{"compound": "Rb2ScAgCl6", "space_group": "P4/mmm", "system": "+1% uniaxial strain along [110]", "method": "PBEsol", "remark": "doubtful", "mean electron mass [m_e]": 3.57}
{"compound": "SnSi7", "space_group": "P-43m", "method": "GW (G₀W₀@PBE)", "calculated band gap [eV]": 0.66}
{"compound": "MoS2", "system": "sheet", "method": "HSE06@PBE", "electron affinity [eV]": 3.90}
{"compound": "gamma′-Fe4C", "space_group": "Pm-3m", "system": "spins alternating (111) planes", "method": "PBE", "remark": "doubtful", "volume [Å³/atom]": 10.8}
{"compound": "IrNi3Si4", "space_group": "R3", "method": "MACE-MPA-0 (machine-learned potential)", "lowest optical phonon at the zone centre (negative if imaginary) [cm⁻¹]": 102.0}
{"compound": "RbGaCuAs2", "space_group": "P-4m2", "system": "under 6 GPa", "method": "PBE", "remark": "doubtful", "density of states within about 0.2 eV of the Fermi level [states/eV per atom]": 0.202}
{"compound": "ZrNbCN", "space_group": "P4mm", "method": "PW91", "density of states within about 0.4 eV of the Fermi level [states/eV per atom]": 0.386}
{"compound": "CaMg2AsBi", "space_group": "P3m1", "method": "PBEsol", "remark": "doubtful", "mean electronic relative permittivity": 12.02}
{"compound": "Sn4Ge3Si5", "space_group": "Cm", "system": "+1% equibiaxial strain in (100)", "method": "GFN1-xTB (tight binding)", "volume [Å³/atom]": 27.1}
{"compound": "In6P5Sb", "space_group": "Cm", "system": "uniaxial [100] strain of +0.5%", "method": "PBEsol", "longest distance from P to its first shell of neighbours [Å]": 2.597, "mean transverse strain [%]": -0.172}
{"compound": "CdZr2NiIn", "space_group": "Cmmm", "method": "AM05", "density of states within about 0.2 eV of the Fermi level [states/eV per atom]": 0.609}
{"compound": "LiAuTe", "space_group": "Fddd", "method": "PBE", "longest distance from Te to its first shell of neighbours [Å]": 2.958}
{"compound": "wurtzite ZnTe", "space_group": "P63mc", "system": "+2.4% biaxial strain in the (0001) plane, other dimensions held", "method": "GLLB-SC", "calculated band gap [eV]": 1.54, "observed": "ZnTe (P63mc): band gap 2.3 eV (nanostructure, micro-photoluminescence of single nanowires at room temperature)"}
{"compound": "Ge3Si", "space_group": "P3m1", "system": "-0.75% equibiaxial strain in (0001)", "method": "PBE0", "calculated band gap [eV]": 1.53}
{"compound": "Bi3AlO6", "space_group": "R3", "method": "SevenNet-l3i5 (machine-learned potential)", "lowest optical phonon at the zone centre (negative if imaginary) [cm⁻¹]": 73.08}
{"compound": "PtCuAl4", "space_group": "P4/mmm", "system": "under 6 GPa", "method": "PET-MAD-S 1.6 (machine-learned potential)", "volume [Å³/atom]": 15.9}
{"compound": "In2PAs", "space_group": "P-4m2", "system": "+1% equibiaxial strain in (001)", "method": "GFN1-xTB (tight binding)", "volume [Å³/atom]": 27.5}
{"compound": "Y2Mn2S7", "space_group": "Fd-3m", "system": "spins ferromagnetic", "method": "PBEsol", "largest spin moment on one atom [μB]": 2.849}
{"compound": "lonsdaleite (C)", "space_group": "P63/mmc", "system": "under 2 GPa", "method": "PBEsol+D3", "hole mass (harmonic mean over directions) [m_e]": 0.454, "observed": "C (diamond, Fd-3m) at ambient pressure: hole mass 1.1 m_e (300 K)"}
{"compound": "ScSb2FeO6", "space_group": "R3m", "method": "PBE", "largest spin moment on one atom [μB]": 3.893}
{"compound": "Ni2HgSe3", "space_group": "P-3m1", "system": "lattice fixed to that of Pt2HgSe3", "method": "optB86b-vdW", "density of states within about 0.4 eV of the Fermi level [states/eV per atom]": 0.369}
{"compound": "Bi2Sb4Se6Te3", "system": "sheet, -1.2% biaxial strain in its plane", "method": "PBE+D3(BJ)", "mean electron mass [m_e]": 0.10}
{"compound": "BiSbSeTe2", "system": "free-standing 2D crystal, in-plane ε_xx = ε_yy = +4%", "method": "HSE06", "calculated smallest direct gap [eV]": 1.306}
{"compound": "Sn3Se4S2", "system": "sheet, +2% uniaxial strain in its plane, at right angles to a shortest lattice vector, other dimensions held", "method": "PBEsol", "electron affinity [eV]": 5.36}